crystal, space group, system, theory, remark, result, experiment
YScSi2O7, C2, "+3% biaxial strain in the (010) plane, other dimensions held", PBE0, -, calculated band gap 7.16 eV, -
ScYAl2O6, P-3m1, -, PBEsol, -, density 4.286 g/cm³; mean distance to the nearest neighbour 1.921 Å; lattice constant a 3.330 Å; lattice constant c 11.45 Å; mean distance from the Sc site to its 6 nearest neighbours 2.145 Å, -
orthorhombic Ca1 In10 Rh2 Zr1, Pmmm, -, PET-MAD-S 1.6 (machine-learned potential), -, lowest optical phonon at the zone centre (negative if imaginary) 56.69 cm⁻¹, -
Si3Ge5, Pm, -, PET-OMAD-S (machine-learned potential), -, volume 21.6 Å³ per atom, -
Mo1 O8 Re1 W2, -, "ultrathin sheet, in-plane ε_xx = ε_yy = +1.5%", PBEsol, -, mean distance to the nearest neighbour 2.032 Å; height between the outermost atoms 2.406 Å; shortest distance from O to its first shell of neighbours 2.026 Å; longest distance from O to its first shell of neighbours 2.058 Å, -
rhombohedral Fe3 Ge1 Sn1, R3m, -, MACE-MPA-0 (machine-learned potential), -, energy of formation -0.01 eV per atom, -
tetragonal Cd1 O2 Sn1, P4mm, cell parameters taken from MgSnO2, PBE+D3(BJ), -, hole mass (harmonic mean over directions) 1.148 m_e, -
monoclinic Ag1 Cu5 I6, Pm, +1.5% uniaxial deformation along [010], PBE, -, longest distance from I to its first shell of neighbours 2.825 Å; mean transverse strain -0.495 %, -
hexagonal Se4 Ti1 W1, P-6m2, -, PBE+D3(BJ), -, volume 20.4 Å³ per atom, -
monoclinic Pb1 Se1 Sn1 Te1, Pm, -, rVV10, -, mean distance from the Pb site to its 3 nearest neighbours 3.133 Å, -
monoclinic Mg1 Se2 Zn1, Cm, -1.2% uniaxial deformation along [001], PET-OMat-S (machine-learned potential), -, volume 25.2 Å³ per atom, -
tetragonal O8 Ti3 Zr1, P-4m2, under biaxial strain of -2.4% in the (110) plane, PBE, -, mean electron mass 0.67 electron masses, -
rhombohedral C1 Pb1 S1 Si1, R3m, under an applied pressure of 2 GPa, PBE, doubtful, hole mass (harmonic mean over directions) 0.815 m_e, -
rhombohedral Al2 P1 Sb1, R3m, -, r2SCAN, -, volume 24.7 Å³ per atom, -
Co3Pt2Pd, P4/mmm, -0.8% uniaxial strain along [110], SevenNet-l3i5 (machine-learned potential), -, "uniaxial stress, positive in tension -0.927 GPa", -
rhombohedral K2 Nb1 O6 Ta1, R3m, under biaxial strain of -1.5% in the (0001) plane, PBE, -, volume 12.9 Å³ per atom, -
monoclinic Mg1 Te8 Zn7, Pm, +1.6% uniaxial deformation along [100], PBEsol, -, mean electron mass 0.10 electron masses, -
bcc Fe, Im-3m, -, PBEsol, -, lattice constant a 2.785 Å; density 8.590 g/cm³; mean distance to the nearest neighbour 2.412 Å; shortest distance from Fe to its first shell of neighbours 2.412 Å; longest distance from Fe to its first shell of neighbours 2.412 Å, "a = 2.867 Å (α, bcc), density = 7800 kg/m³, or 7.8 g/cm³ (purified)"
Li2AsPS6, Cm, -, PBE+SOC, -, hole mass (harmonic mean over directions) 1.120 m_e, -
cubic Cs2 Ge1 I6, Fm-3m, -, PBE, doubtful, elastic constant C11 14.11 GPa; elastic constant C12 14.42 GPa; elastic constant C44 7.94 GPa, -
B3 aluminium antimonide, -, under biaxial strain of +0.8% in the (001) plane, MACE-MPA-0 (machine-learned potential), -, "energy relative to the unstrained cell 0.847 meV/atom; mean in-plane stress, positive in tension 0.562 GPa", -
cubic Mg1 Zn2, Fd-3m, cell parameters taken from MgCu2, PBE, -, density of states within about 0.2 eV of the Fermi level 0.182 states/eV per atom, -
rock-salt HfC, Fm-3m, -, PBEsol, -, bulk modulus 255 GPa, "bulk modulus = 243 GPa (rock salt, single crystal, from measured single-crystal elastic constants)"
cubic Ag1 Cd1, Pm-3m, -, PBEsol, -, density of states within about 0.2 eV of the Fermi level 0.237 states/eV per atom; mean Fermi velocity 14.95 10⁵ m/s, -
gray antimony (Sb), -, -, PBE, -, volume 32.5 Å³ per atom, volume = 30.20 Å³/atom (diffraction)
In2GaAlP4, I-4, "+2% biaxial strain in the (100) plane, other dimensions held", PBEsol, -, mean electron mass 0.09 electron masses, -
trigonal S1 Se1 Zr1, P3m1, -, LDA, -, calculated band gap 0.31 eV, "S1 Se1 Zr1 (alloy, P-3m1): band gap = 1.32 eV (optical absorption)"
tetragonal Au2 Eu2 Pb1, P4/mbm, -, PBE+U, -, largest spin moment on one atom 6.750 μB, -
trigonal Al2 As1 Sb1, P3m1, -, PBEsol+D3, -, bulk modulus 63 GPa, -
orthorhombic Mn1 Ni2 Pt1, Cmmm, -, RPBE, not the ground state, density of states within about 0.2 eV of the Fermi level 0.817 states/eV per atom; mean Fermi velocity 3.485 10⁵ m/s; spin polarisation near the Fermi level -9.11 %; largest spin moment on one atom 3.475 μB, -
tetragonal C2 V1 Zr1, P4/mmm, cell parameters taken from ZrTaC2, PBEsol, -, mean distance to the nearest neighbour 2.265 Å; mean distance from the V site to its 6 nearest neighbours 2.273 Å, -
Na2Te, Fm-3m, -, GW (G0W0@PBE), -, calculated band gap 3.36 eV, -